Within r2SCAN+D3(BJ), the neutral Zn<sub>i</sub> defect in monoclinic Cd<sub>2</sub>Sn<sub>3</sub>ZnO<sub>6</sub> [Cm] (periodic cell with 24 atoms) is found to have a calculated largest spacing between adjacent energy levels near the Fermi level of 1.073 eV and a calculated HOMO-LUMO gap of 1.073 eV.
Within r²SCAN, Rb2Cd2OSe2 [C2/m] is found to have a calculated largest spacing between adjacent energy levels near the Fermi level of 1.868 eV and a calculated HOMO-LUMO gap of 1.868 eV.
Within r2SCAN+D3(BJ)-ATM, the Cu<sub>Cd</sub> defect (site 5 of 7) in rhombohedral Cd<sub>7</sub>Se<sub>6</sub>Te [R3m] (1 out of 21) is found to have a calculated largest spacing between adjacent energy levels near the Fermi level of 0.569 eV and a calculated HOMO-LUMO gap of 0.000 eV.
The Cl<sub>O</sub> defect (site 3 of 4) in shortite Na<sub>2</sub>Ca<sub>2</sub>C<sub>3</sub>O<sub>9</sub> (2.78% Cl substitution) was studied in r²SCAN, where its calculated largest spacing between adjacent energy levels near the Fermi level equals 2.285 eV and its calculated HOMO-LUMO gap equals 2.285 eV. Experiment gives undoped Na2Ca2C3O9 (Amm2) an optical gap of 6.05 eV (powder, UV cutoff edge in diffuse reflectance).
Within HSE06, the neutral Va<sub>In</sub> defect (site 2 of 3) in orthorhombic ordered In<sub>0.375</sub>Ga<sub>0.5</sub>Al<sub>0.125</sub>As [Amm2] (periodic cell with 32 atoms) is found to have a calculated largest spacing between adjacent energy levels near the Fermi level of 0.700 eV and a calculated HOMO-LUMO gap of 0.000 eV.
The Nb<sub>Ta</sub> defect in tetragonal tantalum dioxide [I4<sub>1</sub>/a] (1 out of 8) was studied in HSE06, where its calculated largest spacing between adjacent energy levels near the Fermi level equals 2.083 eV and its calculated HOMO-LUMO gap equals 0.891 eV. As measured, TaO2 (P42/mnm) has a band gap of 0.3 eV (film, spectroscopic ellipsometry).
Within AM05, RbLi2SbBr6 [#148] is found to have a calculated largest spacing between adjacent energy levels near the Fermi level of 2.962 eV and a calculated HOMO-LUMO gap of 2.962 eV.
Fe substituting for S (site 1 of 3) in ZrS3 [P21/m] (4.17% Fe) was studied in HSE06, where its calculated largest spacing between adjacent energy levels near the Fermi level equals 1.215 eV, its calculated HOMO-LUMO gap equals 1.215 eV, its total spin magnetic moment of the cell equals 2 Bohr magnetons and its highest spin moment of any atom equals 2.818 Bohr magnetons. When undoped ZrS3 (monoclinic, P21/m) is measured, the optical gap is 2.17 eV (single crystal, optical transmission).
Zn2PBr [I-42d] was studied in HSE06, where its calculated largest spacing between adjacent energy levels near the Fermi level equals 2.842 eV and its calculated HOMO-LUMO gap equals 2.842 eV.
Within r²SCAN, a neutral Al-on-In antisite (site 2 of 2) in ScIn2AlO6 [R3] (40-atom cell) is found to have a calculated largest spacing between adjacent energy levels near the Fermi level of 3.488 eV and a calculated HOMO-LUMO gap of 3.488 eV.
Within DSH, trigonal ordered SnS<sub>0.8</sub>Se<sub>1.2</sub> [P3m1] is found to have a calculated largest spacing between adjacent energy levels near the Fermi level of 1.678 eV and a calculated HOMO-LUMO gap of 1.678 eV. As measured, SnS0.8Se1.2 (alloy, P-3m1) has an optical gap of 1.53 eV (300 K, piezoreflectance).
Within DD-RSH-CAM, Na substituting for Cu (site 2 of 2) in Cu2ZnSnS4 [I-4] (1 in 8) is found to have a calculated largest spacing between adjacent energy levels near the Fermi level of 1.754 eV and a calculated HOMO-LUMO gap of 1.754 eV.
Ge substituting for Te in stannite Cu2CdSiTe4 [I-42m] (5% Ge) was studied in HSE06 (remark: doubtful), where its calculated largest spacing between adjacent energy levels near the Fermi level equals 0.753 eV and its calculated HOMO-LUMO gap equals 0.753 eV.
Within DD-PBE0, Sn2GeSi3N8 [Cm] is found to have a calculated largest spacing between adjacent energy levels near the Fermi level of 3.075 eV and a calculated HOMO-LUMO gap of 3.075 eV.
Within HISS, vanadium on the chromium site (site 1 of 2) in monoclinic Cr<sub>3</sub>Mn<sub>3</sub>O<sub>8</sub> [C2/m] (1 out of 6) (remark: not the ground state) is found to have a calculated largest spacing between adjacent energy levels near the Fermi level of 3.073 eV, a calculated HOMO-LUMO gap of 3.073 eV, a total spin magnetic moment of the cell of 45 Bohr magnetons and a highest spin moment of any atom of 4.279 Bohr magnetons.
Within HSE06, InGaN2 [P-4m2] is found to have a calculated largest spacing between adjacent energy levels near the Fermi level of 1.380 eV and a calculated HOMO-LUMO gap of 1.380 eV. When In0.5Ga0.5N (alloy, wurtzite, P63mc) is measured, the band gap is 1.75 eV (film, 295 K, optical absorption).
The neutral Va<sub>N</sub> defect (site 6 of 6) in trigonal YSc<sub>4</sub>InN<sub>6</sub> [P3m1] (periodic cell with 36 atoms) was studied in r²SCAN, where its calculated largest spacing between adjacent energy levels near the Fermi level equals 0.357 eV and its calculated HOMO-LUMO gap equals 0.000 eV.
Within TASK, the Fe<sub>Ge</sub> defect in post-perovskite magnesium metagermanate (1 out of 6) is found to have a calculated largest spacing between adjacent energy levels near the Fermi level of 1.520 eV and a calculated HOMO-LUMO gap of 0.000 eV. When undoped MgGeO3 (Pbca) is measured, the optical gap is 5.68 eV (polycrystal, 295 K, diffuse reflectance).
Within LDA, the Be<sub>As</sub> defect (6-fold site) in alpha-arsenic telluride (12.5% Be substitution) is found to have a calculated largest spacing between adjacent energy levels near the Fermi level of 0.345 eV and a calculated HOMO-LUMO gap of 0.000 eV. When undoped As2Te3 (monoclinic, C2/m) is measured, the band gap is 1.0 eV (0 K).
cubic Fr<sub>2</sub>ScTlBr<sub>6</sub> [Fm-3m] was studied in HSE06, where its calculated largest spacing between adjacent energy levels near the Fermi level equals 4.246 eV and its calculated HOMO-LUMO gap equals 4.246 eV.
Within PBEsol, Pd substituting for Ti in anatase TiO2 [I41/amd] (1 in 10) is found to have a calculated largest spacing between adjacent energy levels near the Fermi level of 1.649 eV and a calculated HOMO-LUMO gap of 1.649 eV. In experiments on undoped TiO2 (anatase, I41/amd), the band gap is 3.2 eV.
Within LDA, the Sb<sub>Si</sub> defect (site 3 of 4) in monoclinic SnSi<sub>2</sub>N<sub>4</sub> [Pm] (1 out of 8) is found to have a calculated largest spacing between adjacent energy levels near the Fermi level of 0.755 eV and a calculated HOMO-LUMO gap of 0.127 eV.
Within HSE06, the S<sub>O</sub> defect (site 2 of 4) in orthorhombic KB<sub>2</sub>TaO<sub>6</sub> [Pmn2<sub>1</sub>] (1 out of 24) is found to have a calculated largest spacing between adjacent energy levels near the Fermi level of 4.063 eV and a calculated HOMO-LUMO gap of 4.063 eV.
Within HSE06, the In<sub>Ge</sub> defect in tetragonal ordered ZnGe<sub>0.5</sub>Si<sub>0.5</sub>N<sub>2</sub> [I-4] (1 out of 4) is found to have a calculated largest spacing between adjacent energy levels near the Fermi level of 2.831 eV, a calculated HOMO-LUMO gap of 0.000 eV, a total spin magnetic moment of the cell of 1 Bohr magnetons and a highest spin moment of any atom of 0.167 Bohr magnetons.
Within HSE06, the Sn<sub>P</sub> defect (4-fold site) in monoclinic magnesium tetraphosphide [P2<sub>1</sub>/c] (1 out of 32) is found to have a calculated largest spacing between adjacent energy levels near the Fermi level of 0.657 eV, a calculated HOMO-LUMO gap of 0.657 eV, a total spin magnetic moment of the cell of 1 Bohr magnetons and a highest spin moment of any atom of 0.193 Bohr magnetons.
Within HSE06, a neutral Al vacancy in Sc5AlN6 [Pmmm] (48-atom cell) is found to have a calculated largest spacing between adjacent energy levels near the Fermi level of 1.284 eV and a calculated HOMO-LUMO gap of 0.000 eV.
Within HSE06, the Ag<sub>Cu</sub> defect in rhombohedral K<sub>5</sub>CuSb<sub>2</sub> [R-3m] (1 out of 4) is found to have a calculated largest spacing between adjacent energy levels near the Fermi level of 1.459 eV and a calculated HOMO-LUMO gap of 1.459 eV.
Na2PtSe2 [Cmc21] was studied in PBEsol, where its calculated largest spacing between adjacent energy levels near the Fermi level equals 0.823 eV and its calculated HOMO-LUMO gap equals 0.823 eV.
Within DD-r2SCANH, trigonal Na<sub>2</sub>LiCoH<sub>6</sub> [P-3m1] is found to have a calculated largest spacing between adjacent energy levels near the Fermi level of 5.925 eV and a calculated HOMO-LUMO gap of 5.925 eV.
Within HSE06, the neutral Va<sub>Mg</sub> defect (site 2 of 2) in trigonal ordered Mg<sub>2</sub>Sn<sub>0.5</sub>Si<sub>0.5</sub>O<sub>4</sub> [P3m1] (periodic cell with 42 atoms) is found to have a calculated largest spacing between adjacent energy levels near the Fermi level of 3.025 eV, a calculated HOMO-LUMO gap of 0.636 eV, a total spin magnetic moment of the cell of 2 Bohr magnetons and a highest spin moment of any atom of 0.557 Bohr magnetons.
The Ga<sub>Pb</sub> defect in rhombohedral cesium lead bromide [R-3c] (1 out of 6) was studied in HSE06 (remark: doubtful), where its calculated largest spacing between adjacent energy levels near the Fermi level equals 0.921 eV, its total spin magnetic moment of the cell equals 0.500 Bohr magnetons and its highest spin moment of any atom equals 0.183 Bohr magnetons.
Within B3PW91, the neutral Ga<sub>In</sub> defect (next to 1 Ga and 3 Se) in trigonal ordered In<sub>0.25</sub>Ga<sub>0.5</sub>Al<sub>0.25</sub>Se [P3m1] (periodic cell with 48 atoms) is found to have a calculated largest spacing between adjacent energy levels near the Fermi level of 1.946 eV and a calculated HOMO-LUMO gap of 1.946 eV.